Computed values

According to GGA-PBEsol, monoclinic Ba4BrIP2 in No. 10 has a volume of 37.8 Å³ per atom.
According to r²SCAN, hexagonal Al3CuNiPtZr3 in No. 174 has a volume of 16.7 Å³ per atom.
At the r²SCAN+rVV10 level, monoclinic As4BaPb4Sr in No. 10 shows a volume of 30.8 Å³ per atom.
According to r²SCAN, orthorhombic Ag2Ca in No. 74 (biaxial ε∥ = +3%, (010) plane) has a volume of 23.8 Å³ per atom. Experiment gives unstrained Ag2Ca (Imma) a volume of 23.05 Å³/atom (diffraction).